Crystal; Space group; Case; experimental value; Theory; Result
Sn₂Si₄C₅Ge; #8; +6.75% [010]/[100] shear strain; -; r2SCAN meta-GGA; "E_strain 18.71 meV/atom; tangential stress 6.516 GPa"
YScTa₂O₈; #3; -; -; SevenNet-l3i5+D3(BJ) (machine-learned potential); "arithmetic mean of the Voigt and Reuss shear moduli 52.52 GPa; modulus of elasticity (Hill average) 139.2 GPa; ν_VRH 0.325; isotropic aggregate VP 5.372 km s⁻¹; polycrystalline shear wave velocity 2.737 km s⁻¹; Debye temperature from elastic constants 395.4 K"
MnP-type PtGe; Pnma; -; a = 5.732, b = 3.701, c = 6.088 Å (diffraction, on the paper's own axes); DFT-LDA; "cell length a 5.714 Å; unit cell dimension b 3.682 Å; lattice parameter c 6.058 Å; calculated density 13.95 g cm⁻³; mean nearest-neighbour distance 2.475 Å; shortest center-to-vertex distance in the Ge coordination polyhedron 2.475 Å"
ordered Sn₀.₂Si₀.₈C; #119; under biaxial strain of +1.5% in the (100) plane; -; DFT (PBEsol); electron band mass 0.30 m_0
VCo₂Si; #225; -; -; r2SCAN meta-GGA; magnetic moment per atom 0.75 μB per atom
B₂NP; #156; -; -; DFT (PBEsol); V/N 8.7 A^3/atom
PtPdNi2Si4; Pm; -1.2% biaxial strain in the (010) plane; -; RPBE; V/N 13.9 A^3/atom
HfIrSi; #189; -; -; DFT (PBEsol); V/N 15.4 A^3/atom
CeO₂; #136; -; CeO2 (Fm-3m): band gap = 3.2 eV (approximate value); PBE+D3(BJ); calculated band gap Eg 1.86 eV
Mn₄SSeTe₂; #160; -; -; LAK; magnetic moment per atom 2.50 μB per atom
W₂Mo₂Se₃Te₅; #6; under biaxial strain of -1.5% in the (001) plane; -; optB88-vdW; calculated band gap Eg 0.00 eV
NbWSe₃Te; #156; +2% strain applied along the [11̄00] axis; -; r2SCAN+D3(BJ); avg. transverse strain εT -0.384 %
GeC₃O₈; #5; +2% strain applied along the [100] axis; -; DFT (PBEsol); calculated Eg (direct) 4.186 eV
PtNi3; C2/m; spins ferromagnetic; Ni0.75Pt0.25 (alloy): saturation moment per atom = 0.44 μB; PW91; magnetic moment per atom 0.58 μB per atom
Ti₂AgIn; #99; under uniaxial strain of +2% in the [100] direction, other dimensions fixed; -; DFT-LDA; lowest Γ-point phonon frequency excluding acoustic modes (imaginary reported as negative) 116.0 cm^-1
FeSe; -; 2D sheet; -; MACE-MPA-0 (machine-learned potential); lowest Γ-point phonon frequency excluding acoustic modes (imaginary reported as negative) 106.1 cm^-1